Formula  Space group  System  Method  Remark  Result  experiment
CoRuI5  C2/m  -  r²SCAN+U+rVV10  the magnetic order is undecided  net magnetic moment 0.29 μB per atom  -
Mn2FeIrSi  P21  -  DFT (r2SCAN)  -  density 9.46 g/cm³; energy above competing phases 57 meV/atom; cohesive energy 4.98 eV/atom; states at Fermi level 0.37 per eV per atom  -
monoclinic CrV2O7  C2, #5  -  DFT (r2SCAN)  -  density 3.49 g/cm³; energy above competing phases 52 meV/atom; cohesive energy 5.61 eV/atom; states at Fermi level 0.07 per eV per atom  -
trigonal Cu2Al3  P-3m1, #164  -  DFT (r2SCAN)  -  formation energy -0.19 eV per atom  -
MoN  P-6m2  no spin  DFT (r2SCAN)  -  bulk modulus 369 GPa  MoN (hexagonal delta, P63mc): bulk modulus = 335 GPa (powder, synchrotron XRD in diamond-anvil cell)
Ba2CrRuO6  P63mc  double counting: following, kelvin: 600  PBEsol+DMFT at 600 K, paramagnetic  -  paramagnet's gap by DMFT 0.8 eV; paramagnet's largest lasting local moment along one axis by DMFT 2.8 μB; largest instantaneous local moment along one axis by DMFT 3.00 μB  -
CoO2  I-42d  -  r²SCAN+U  -  volume 19.1 Å³ per atom  CoO2 (Cm): volume = 10.12 Å³/atom (diffraction)
B-type Dy2O3  -  -  hybrid DFT (HSE06)  4f levels left out  calculated band gap 5.57 eV  Dy2O3 (Ia-3): band gap = 4.8 eV
orthorhombic CsI  Amm2, #38  -  DFT (PBE)  -  formation energy -1.42 eV per atom  CsI (B2, Pm-3m): formation enthalpy = -336.7 kJ/mol, or -1.745 eV/atom (298 K)
Sr4Fe4O11  P4/mmm  -  DFT (r2SCAN)  -  formation energy -2.32 eV per atom  -
tetragonal CaAu4Zn2  I4/mmm, #139  -  DFT (r2SCAN)  -  net magnetic moment 0.00 μB per atom  -
monoclinic CsCdI3  C2/m, #12  -  hybrid DFT (HSE06)  -  calculated least direct gap 4.07 eV; density 3.52 g/cm³  -